| Crystal | Space group | Case | Theory | Remark | Result | measured |
|---|---|---|---|---|---|---|
| VPd$_{5}$Si | P4/mmm | with the lattice vectors of TiPd$_{5}$Si | r2SCAN | - | C13 129.5 GPa; C33 273.4 GPa; C44 76.44 GPa; largest local magnetic moment (spin contribution) 1.765 μ_B; Poisson's ratio (Voigt–Reuss–Hill average) 0.316; polycrystalline P-wave velocity 5.336 km s⁻¹ | - |
| VRe | Imma | - | SOGGA | - | atomic volume 13.5 Å³/atom | - |
| ordered MnAl$_{0.5}$Ga$_{0.5}$ | P4/mmm | - | PBEsol | - | polycrystalline P-wave velocity 6.217 km s⁻¹; transverse elastic wave velocity in the polycrystal 3.519 km s⁻¹; Θ$_{D}$ (elastic) 498.9 K | - |
| cubic barium titanate | - | sheared by +3% between the [001] and [110] axes | PBEsol | - | E$_{strain}$ 4.403 meV per atom; tangential stress 3.756 GPa | - |
| tetragonal dichromium boride | - | (001) biaxial strain, ε = -1% | MS-PBEl | - | atomic volume 9.1 Å³/atom | unstrained Cr2B (I4/mcm): volume = 9.67 Å³/atom (diffraction) |
| ZnLa$_{5}$S$_{8}$ | I-4 | - | BLYP | - | electronic density of states near the Fermi level (within about 0.4 eV) 0.244 states/eV per atom | - |
| YSc$_{2}$SiC | P4/mmm | - | WC | doubtful: it includes the strain energy of another functional's geometry | E$_{form}$ -0.67 eV atom⁻¹ | - |
| 2H-copper aluminum oxide | - | +2.4% [11-20] uniaxial strain, lateral dimensions fixed | PBEsol | - | m$_{e}$* 0.66 m_e | - |
| CsMgBiCl$_{6}$ | P312 | under an applied pressure of 3 GPa | PET-MAD-S 1.6 (machine-learned potential) | - | atomic volume 29.4 Å³/atom | - |
| V2O5 | P-1 | - | HSE06+D3(BJ) | - | isotropic shear modulus μ (Hill approximation) 29.95 GPa; polycrystalline Young's modulus (Hill) 78.33 GPa; Poisson's ratio (Voigt–Reuss–Hill average) 0.307; polycrystalline P-wave velocity 5.651 km s⁻¹; transverse elastic wave velocity in the polycrystal 2.979 km s⁻¹; Θ$_{D}$ (elastic) 424.1 K | - |
| Ag$_{4}$AuIn$_{3}$ | P2/m | - | PET-OMat-S (machine-learned potential) | - | compression modulus 67 GPa | - |
| MoW6 | C2/m | - | PET-MAD-S 1.6 (machine-learned potential) | - | atomic volume 15.9 Å³/atom | - |
| Ag$_{2}$ZnSiO$_{4}$ | Pc | (001) biaxial strain, ε = -0.8% | PBEsol | - | calculated lowest direct band-gap energy E$_{dir}$ 0.666 eV | - |
| GaNaTe2 | No. 115 | (001)-plane biaxial strain: +1% | vdW-DF-C09 | - | E$_{strain}$ 0.869 meV per atom; average in-plane stress (σ$_{xx}$ + σ$_{yy}$)/2 (tensile > 0) 0.408 GPa | - |
| Cs$_{3}$RbIr$_{2}$Cl$_{2}$Br$_{10}$ | Pmm2 | - | r2SCAN | - | magnetization M 0.11 μ_B/atom | - |
| Zn2SiO4 | I-42d | -2% uniaxial strain along [001] | PBEsol | doubtful | directional harmonic mean hole mass ⟨1/m$_{h}$*⟩⁻¹ 2.684 m_e | - |
| In2Al6N5As3 | P3m1 | - | PET-OMAD-S (machine-learned potential) | - | atomic volume 15.4 Å³/atom | - |
| ScAu$_{4}$As$_{2}$ | P4$_{2}$/mnm | - | HSE12s | - | calculated band gap 0.00 eV | - |
| Ta$_{5}$Re$_{3}$ | P4/mmm | - | r2SCAN | - | electronic density of states near the Fermi level (within about 0.2 eV) 0.288 states/eV per atom | - |
| Ba$_{4}$Au$_{2}$BiP | Pmmm | - | LDA | doubtful: the gap is so narrow that the bands may be crossed or inverted | calculated band gap 0.04 eV | - |
| decane | P-1 | - | HSE06+D3(BJ) | - | calculated lowest direct band-gap energy E$_{dir}$ 8.103 eV | - |
| Ni$_{3}$Sb$_{2}$ | Ibam | - | MACE-MPA-0 (machine-learned potential) | - | lowest optical phonon frequency at Γ (imaginary shown as negative) 48.65 cm⁻¹ | - |
| BaInP | P6$_{3}$/mmc | - | sX-LDA | - | calculated band gap 0.00 eV | - |
| GaAl$_{4}$P$_{2}$As$_{3}$ | R3m | - | SCAN+rVV10 | doubtful: it includes the strain energy of another functional's geometry | E$_{form}$ -0.59 eV atom⁻¹ | - |